hybrid DFT (HSE06) run on Ti3Zn2In (P4/mmm, No. 123) (remark: without LO-TO splitting) finished: highest phonon wavenumber at q = 0 (without LO–TO splitting) = 232 cm⁻¹
DFT (r2SCAN) run on BaPdZn2 (R-3m) (remark: without LO-TO splitting) finished: highest phonon wavenumber at q = 0 (without LO–TO splitting) = 178 cm⁻¹
PET-OMat-S+D3(BJ) (machine-learned potential) run on Cs2CaO2 (P-3m1, No. 164) (remark: without LO-TO splitting) finished: highest phonon wavenumber at q = 0 (without LO–TO splitting) = 395 cm⁻¹
DFT (r2SCAN) run on Mg2CdZn2S5 (I-4m2, No. 119) (remark: without LO-TO splitting) finished: highest phonon wavenumber at q = 0 (without LO–TO splitting) = 415 cm⁻¹
MACE-MPA-0 (machine-learned potential) run on TaVTi4Ga2 (I4/mmm, No. 139) (remark: doubtful: it relaxed to a cell whose proportions differ from the given one's by over 8%; without LO-TO splitting) finished: highest phonon wavenumber at q = 0 (without LO–TO splitting) = 212 cm⁻¹
DFT-PBEsol run on ThCr2Si2-type LaNi2As2, -0.75% biaxial strain in the (001) plane (remark: without LO-TO splitting) finished: highest phonon wavenumber at q = 0 (without LO–TO splitting) = 251 cm⁻¹
PBE0 run on Tl2BiOF5 (I4mm, No. 107) (remark: without LO-TO splitting) finished: highest phonon wavenumber at q = 0 (without LO–TO splitting) = 688 cm⁻¹
DFT-PBEsol run on TaV2Ge6 (C222, No. 21) (remark: without LO-TO splitting) finished: highest phonon wavenumber at q = 0 (without LO–TO splitting) = 281 cm⁻¹
DFT (LDA) run on RbBrF2 (P63/mmc, No. 194), +2% biaxial strain in the (0001) plane (remark: without LO-TO splitting) finished: highest phonon wavenumber at q = 0 (without LO–TO splitting) = 527 cm⁻¹
DFT-PBEsol run on PbSnTe2 (R3m, No. 160), +2.4% uniaxial strain along [1-100] (remark: without LO-TO splitting) finished: highest phonon wavenumber at q = 0 (without LO–TO splitting) = 126 cm⁻¹; vs observed: unstrained Pb0.5Sn0.5Te (alloy, cubic rocksalt, Fm-3m): highest zone-centre phonon = 29.04 cm⁻¹ (5 K, inelastic neutron scattering)
PET-OMat-S (machine-learned potential) run on SrZnP (C2/m, No. 12) (remark: without LO-TO splitting) finished: highest phonon wavenumber at q = 0 (without LO–TO splitting) = 234 cm⁻¹
MACE-MPA-0 (machine-learned potential) run on NbAu (P4/nmm, No. 129) (remark: without LO-TO splitting) finished: highest phonon wavenumber at q = 0 (without LO–TO splitting) = 208 cm⁻¹
DFT (r2SCAN) run on LaAgTe (P4/nmm) (remark: without LO-TO splitting) finished: highest phonon wavenumber at q = 0 (without LO–TO splitting) = 139 cm⁻¹
DFT (r2SCAN) run on VRu2Zn (P4/mmm, No. 123), at 8 GPa (remark: without LO-TO splitting) finished: highest phonon wavenumber at q = 0 (without LO–TO splitting) = 285 cm⁻¹
PET-MAD-S 1.6 (machine-learned potential) run on MgPb4Se5 (R3m) (remark: without LO-TO splitting) finished: highest phonon wavenumber at q = 0 (without LO–TO splitting) = 299 cm⁻¹
SevenNet-l3i5+D3(BJ) (machine-learned potential) run on CsNaO (P4/nmm, No. 129) (remark: without LO-TO splitting) finished: highest phonon wavenumber at q = 0 (without LO–TO splitting) = 319 cm⁻¹
BEEF-vdW run on Hf3SnH (Pm-3m) (remark: without LO-TO splitting) finished: highest phonon wavenumber at q = 0 (without LO–TO splitting) = 825 cm⁻¹
DFT-PBEsol run on IrSbP (P21/c, No. 14), +3% biaxial strain in the (001) plane (remark: without LO-TO splitting) finished: highest phonon wavenumber at q = 0 (without LO–TO splitting) = 437 cm⁻¹
GFN1-xTB (tight binding) run on 3R-MoS2 (R3m), +1.5% uniaxial strain along [11-20] (remark: doubtful: it relaxed to a cell whose proportions differ from the given one's by over 8%; without LO-TO splitting) finished: highest phonon wavenumber at q = 0 (without LO–TO splitting) = 400 cm⁻¹; vs observed: unstrained MoS2 (P63/mmc): highest zone-centre phonon = 470 cm⁻¹ (300 K, infrared reflectivity)
DFT-PBEsol run on Mg2Pb3S3Se2 (R-3m, No. 166), -1% biaxial strain in the (10-10) plane (remark: without LO-TO splitting) finished: highest phonon wavenumber at q = 0 (without LO–TO splitting) = 296 cm⁻¹
PET-MAD-S 1.6 (machine-learned potential) run on MgHg2Te3 (I-4m2, No. 119) (remark: without LO-TO splitting) finished: highest phonon wavenumber at q = 0 (without LO–TO splitting) = 255 cm⁻¹
DFT (r2SCAN) run on InGa2AlP4 (C2/m, No. 12), on the lattice of InGa2AlAs4 (remark: without LO-TO splitting) finished: highest phonon wavenumber at q = 0 (without LO–TO splitting) = 351 cm⁻¹
DFT (r2SCAN) run on gudmundite (FeSbS) (remark: without LO-TO splitting) finished: highest phonon wavenumber at q = 0 (without LO–TO splitting) = 413 cm⁻¹
DFT (r2SCAN) run on stranskiite (CuZn2As2O8) (remark: without LO-TO splitting) finished: highest phonon wavenumber at q = 0 (without LO–TO splitting) = 871 cm⁻¹